Simulation summary

bcc Ta by OFR2 => longitudinal sound speed 4.17 km s⁻¹, transverse speed of sound 1.97 km s⁻¹, θ_D 252 K [experiment: longitudinal speed of sound = 4.113 km/s (298 K, quasi-isotropic), transverse speed of sound = 2.031 km/s (298 K, quasi-isotropic), Debye temperature = 245 K (bcc, 298 K)]
K3Mo10O30 (space group C2/m) by revPBE+D3 => longitudinal sound speed 4.77 km s⁻¹, transverse speed of sound 2.85 km s⁻¹, θ_D 352 K [experiment: K0.30MoO3 (alloy, C2/m): Debye temperature = 320 K (calorimetric, low-temperature specific heat)]
zinc-blende HgSe by revPBE => longitudinal sound speed 2.76 km s⁻¹, transverse speed of sound 1.37 km s⁻¹, θ_D 143 K [experiment: Debye temperature = 151 K (zincblende, from elastic constants, low-temperature limit)]
half-Heusler ZrCoSb (space group #216) by rVV10 => longitudinal sound speed 5.42 km s⁻¹, transverse speed of sound 3.09 km s⁻¹, θ_D 379 K [experiment: longitudinal speed of sound = 5.545 km/s (polycrystal, 96% dense, ultrasonic pulse-echo), transverse speed of sound = 3.123 km/s (polycrystal, 96% dense, ultrasonic pulse-echo), Debye temperature = 376 K (polycrystal, 96% dense, from elastic constants, from pulse-echo sound velocities)]
titanium nitride TiN by LAK => longitudinal sound speed 10.2 km s⁻¹, transverse speed of sound 6.08 km s⁻¹, θ_D 938 K [experiment: longitudinal speed of sound = 9.4 km/s (Brillouin scattering), transverse speed of sound = 5.72 km/s (Brillouin scattering), Debye temperature = 636 K (B1, calorimetric, computed per mole of metal atoms only, low-temperature specific heat)]
W by r²SCAN+D4 => longitudinal sound speed 5.32 km s⁻¹, transverse speed of sound 2.92 km s⁻¹, θ_D 386 K [experiment: longitudinal speed of sound = 5220 m/s (298 K, annealed), transverse speed of sound = 2963 m/s, or 2.963 km/s (isotropic, derived from tabulated elastic moduli), Debye temperature = 310 K (bcc, 298 K)]
beta-FeSe (space group #129) by r²SCAN+rVV10 => longitudinal sound speed 3.19 km s⁻¹, transverse speed of sound 1.90 km s⁻¹, θ_D 216 K [experiment: Debye temperature = 223 K (in the orthorhombic phase below about 90 K, from the low-temperature heat capacity, on a single crystal)]
europium iridium silicide EuIr2Si2 (space group #139) by vdW-DF3-opt2 => longitudinal sound speed 4.95 km s⁻¹, transverse speed of sound 2.94 km s⁻¹, θ_D 376 K [experiment: Debye temperature = 270 K (single crystal, calorimetric, low-temperature specific heat)]
B1 RbF by PBE+D3 => longitudinal sound speed 3.48 km s⁻¹, transverse speed of sound 1.92 km s⁻¹, θ_D 221 K [experiment: longitudinal speed of sound = 3.42 km/s (rock salt, polycrystal), transverse speed of sound = 1.82 km/s (rock salt, polycrystal), Debye temperature = 216 K (NaCl structure, 298 K, from Debye-Waller factors, X-ray/neutron diffraction or Mossbauer)]
yttrium nickel silicide YNiSi3 (space group #65) by DFT (r2SCAN) => longitudinal sound speed 7.31 km s⁻¹, transverse speed of sound 4.44 km s⁻¹, θ_D 575 K [experiment: Debye temperature = 466 K (orthorhombic Cmmm, single crystal, calorimetric, thermal relaxation calorimetry)]
NaCl-type RbBr by DFT (LDA) => longitudinal sound speed 2.81 km s⁻¹, transverse speed of sound 1.48 km s⁻¹, θ_D 136 K [experiment: longitudinal speed of sound = 2.587 km/s (NaCl structure, polycrystal, derived from elastic constants and density, VRH average), transverse speed of sound = 1.382 km/s (NaCl structure, polycrystal, derived from elastic constants and density, VRH average), Debye temperature = 132 K (calorimetric, from specific heat between half and 1.5 times theta)]
YAB (YAl3(BO3)4) by RPBE => longitudinal sound speed 8.91 km s⁻¹, transverse speed of sound 4.79 km s⁻¹, θ_D 743 K [experiment: Debye temperature = 820 K (calorimetric, approximate value, from 1.5-25 K data, specific heat)]
barium manganese arsenide BaMn2As2 (space group #139) by vdW-DF3-opt2 => longitudinal sound speed 4.00 km s⁻¹, transverse speed of sound 2.32 km s⁻¹, θ_D 275 K [experiment: Debye temperature = 246 K (tetragonal ThCr2Si2-type, calorimetric, low-temperature heat capacity)]
rutile CrO2 by LAK => longitudinal sound speed 9.06 km s⁻¹, transverse speed of sound 4.89 km s⁻¹, θ_D 746 K
Ti3SiC2 (space group P63/mmc) by revPBE+D3 => longitudinal sound speed 9.43 km s⁻¹, transverse speed of sound 5.83 km s⁻¹, θ_D 848 K [experiment: longitudinal speed of sound = 9.185 km/s (polycrystal, resonant ultrasound spectroscopy), transverse speed of sound = 5570 m/s (312 MAX phase), Debye temperature = 784 K (polycrystal, from elastic constants, ultrasonic pulse-echo)]
tephroite (Mn2SiO4) by SCAN => longitudinal sound speed 6.88 km s⁻¹, transverse speed of sound 3.46 km s⁻¹, θ_D 510 K [experiment: longitudinal speed of sound = 6.99 km/s (300 K, isotropic average, from elastic constants), transverse speed of sound = 3.634 km/s (300 K, isotropic average, from elastic constants), Debye temperature = 535.2 K (olivine, single crystal, 298 K, from elastic constants, Hill average of single-crystal constants, resonance)]
CrB-type NbB (space group Cmcm) by revPBE+D3 => longitudinal sound speed 8.66 km s⁻¹, transverse speed of sound 5.37 km s⁻¹, θ_D 792 K [experiment: Debye temperature = 566 K (calorimetric, traces of Nb3B2, low-temperature specific heat)]
Ge by SCAN => longitudinal sound speed 5.22 km s⁻¹, transverse speed of sound 3.20 km s⁻¹, θ_D 368 K [experiment: longitudinal speed of sound = 5400 m/s, transverse speed of sound = 3.18 km/s (298 K, quasi-isotropic), Debye temperature = 374 K (compiled low-temperature limit)]
B20 FeGe by DFT (PBEsol) => longitudinal sound speed 6.00 km s⁻¹, transverse speed of sound 3.30 km s⁻¹, θ_D 476 K [experiment: Debye temperature = 390 K (cubic B20, single crystal, calorimetric, low-temperature specific heat)]
gamma-CuI by DFT (LDA) => longitudinal sound speed 3.60 km s⁻¹, transverse speed of sound 1.72 km s⁻¹, θ_D 194 K [experiment: longitudinal speed of sound = 2.797 km/s (zincblende, single crystal, 300 K, Hill average of single-crystal constants, ultrasonic pulse), Debye temperature = 165 K (from elastic constants, from the elastic constants measured by Hanson et al.)]
gallium phosphide GaP by optB88-vdW => longitudinal sound speed 5.99 km s⁻¹, transverse speed of sound 3.56 km s⁻¹, θ_D 423 K [experiment: longitudinal speed of sound = 6.33 km/s, transverse speed of sound = 3.75 km/s, Debye temperature = 460 K (zincblende, 300 K)]
rock-salt PbTe (space group #225) by DFT (r2SCAN) => longitudinal sound speed 3.11 km s⁻¹, transverse speed of sound 1.82 km s⁻¹, θ_D 176 K [experiment: longitudinal speed of sound = 2910 m/s (300 K, ultrasonic pulse-echo), transverse speed of sound = 1610 m/s (rock-salt, ultrasonic), Debye temperature = 130 K (calorimetric, average over 20-260 K)]
lutetium cobalt carbide LuCoC2 (space group #38) by BEEF-vdW => longitudinal sound speed 5.66 km s⁻¹, transverse speed of sound 3.23 km s⁻¹, θ_D 468 K [experiment: Debye temperature = 444 K (orthorhombic CeNiC2-type, calorimetric, low temperature specific heat)]
B2 TlBr by LAK => longitudinal sound speed 2.29 km s⁻¹, transverse speed of sound 1.14 km s⁻¹, θ_D 117 K [experiment: longitudinal speed of sound = 2.139 km/s (CsCl type, single crystal, 300 K, Hill average of single-crystal constants, ultrasonic pulse), transverse speed of sound = 1.096 km/s (CsCl type, single crystal, 298 K, Hill average of single-crystal constants, ultrasonic pulse), Debye temperature = 114 K (from elastic constants)]
Lu (space group #194) by DFT (r2SCAN) => longitudinal sound speed 3.13 km s⁻¹, transverse speed of sound 1.92 km s⁻¹, θ_D 204 K [experiment: longitudinal speed of sound = 2.765 km/s (293 K), transverse speed of sound = 1.574 km/s (293 K), Debye temperature = 165 K]
Laves phase CsBi2 (space group Fd-3m) by revTPSS => longitudinal sound speed 2.43 km s⁻¹, transverse speed of sound 1.26 km s⁻¹, θ_D 125 K [experiment: Debye temperature = 123 K (single crystal, calorimetric, low-temperature specific heat)]
filled skutterudite EuRu4Sb12 by PBE+D3 => longitudinal sound speed 4.46 km s⁻¹, transverse speed of sound 2.39 km s⁻¹, θ_D 275 K [experiment: Debye temperature = 262 K (filled skutterudite, single crystal, calorimetric, with separate Einstein mode)]
Mn5Si3-type Zr5Si3 (space group #193) by PBE+D3 => longitudinal sound speed 6.55 km s⁻¹, transverse speed of sound 3.88 km s⁻¹, θ_D 482 K [experiment: Debye temperature = 434 K (calorimetric, low-temperature specific heat)]
europium zinc phosphide EuZn2P2 (space group #164) by RPBE => longitudinal sound speed 4.49 km s⁻¹, transverse speed of sound 2.68 km s⁻¹, θ_D 321 K
Sr (space group Fm-3m) by PBE+D3 => longitudinal sound speed 2.81 km s⁻¹, transverse speed of sound 1.60 km s⁻¹, θ_D 130 K [experiment: longitudinal speed of sound = 2780 m/s, or 2.78 km/s (α (Cu type, fcc)), transverse speed of sound = 1.52 km/s, Debye temperature = 148 K (fcc)]
chalcopyrite CuInTe2 by BLYP => longitudinal sound speed 3.30 km s⁻¹, transverse speed of sound 1.84 km s⁻¹, θ_D 187 K [experiment: longitudinal speed of sound = 3.516 km/s (polycrystal, 295 K, ultrasonic pulse-echo), transverse speed of sound = 1.853 km/s (polycrystal, 295 K, ultrasonic pulse-echo), Debye temperature = 195 K (chalcopyrite)]
FeSi-type PdGa by DFT (PBE) => longitudinal sound speed 4.53 km s⁻¹, transverse speed of sound 2.30 km s⁻¹, θ_D 310 K